Formula & Symmetry & System & Functional & Remark & Result & measured \\
\hline
c-BN & - & -0.5% [111] uniaxial strain & non-SCC DFTB (tight binding) & - & calculated band gap 8.92 eV & unstrained BN (cubic, F-43m): band gap = 6.5 eV (300 K) \\
Ba$_{2}$S$_{3}$ & P-1 & - & DFT (PBEsol) & - & highest Γ-point phonon frequency of the simulation cell 260.1 cm⁻¹ & - \\
SrS$_{2}$ & I4/mcm & - & DD-PBE0 & - & calculated band gap 2.60 eV & SrS2 (C2/c): band gap = 2.47 eV (nanostructure, diffuse reflectance) \\
CsGaSbH & P3m1 & - & DFT-LDA & - & ΔH$_{f}$ -0.40 eV per atom & - \\
ordered Hf$_{0.2}$Ti$_{0.8}$S$_{2}$ & C2/m & (001) in-plane biaxial strain of +0.8% & PBEsol0 & - & calculated band gap 1.41 eV & - \\
YCaGe₂ & Amm2 & on the lattice of CaYSi2 & WC & - & D(E) averaged from about 0.2 eV below to about 0.2 eV above E$_{F}$ 0.541 states/eV per atom; ⟨v$_{F}$⟩ 3.694 10⁵ m/s & - \\
ordered Mg$_{0.25}$Cd$_{0.75}$S$_{0.75}$Se$_{0.25}$ & P3m1 & (0001) in-plane biaxial strain of -1.2% & DFT (PBEsol) & doubtful & static relative permittivity 8.9 & - \\
Zr$_{3}$Pd$_{4}$Bi$_{4}$ & I-42m & - & PET-OMAD-S (machine-learned potential) & - & bulk modulus K 91 GPa & - \\
InAsO4 & I41/a & on the lattice of BiAsO4 & SevenNet-l3i5 (machine-learned potential) & without LO-TO splitting & ω$_{max}$(Γ) 680 cm⁻¹ & - \\
YPt$_{2}$Cu & P4/mmm & fixed YPt$_{2}$Pd cell & MS2 & - & D(E) averaged from about 0.2 eV below to about 0.2 eV above E$_{F}$ 0.197 states/eV per atom; ⟨v$_{F}$⟩ 6.703 10⁵ m/s & - \\
ordered Sn$_{2}$Ge$_{1.5}$Si$_{0.5}$Pb & R3m & - & rev-vdW-DF2 & - & average volume per atom 32.8 Å^3/atom & - \\
Cr$_{3}$N & P6$_{3}$22 & - & MS-B86bl & - & D(E) averaged from about 0.2 eV below to about 0.2 eV above E$_{F}$ 0.917 states/eV per atom & - \\
ordered In$_{0.75}$Al$_{0.25}$As$_{0.75}$Sb$_{0.25}$ & R3m & - & PET-MAD-S 1.6 (machine-learned potential) & - & ΔH$_{f}$ -0.34 eV per atom & - \\
VTaCSe$_{2}$ & P3m1 & - & vdW-DF-C09 & - & average volume per atom 15.9 Å^3/atom & - \\
CoIr$_{7}$ & Fm-3m & - & HSE06 hybrid DFT & - & net magnetic moment μ 0.35 μB per atom & - \\
InAl2N3 & Imm2 & +0.5% biaxial strain in the (010) plane & r2SCAN meta-GGA & - & energy difference ΔE with respect to the unstrained lattice 0.635 meV/atom; average in-plane stress (tensile positive) 1.927 GPa & - \\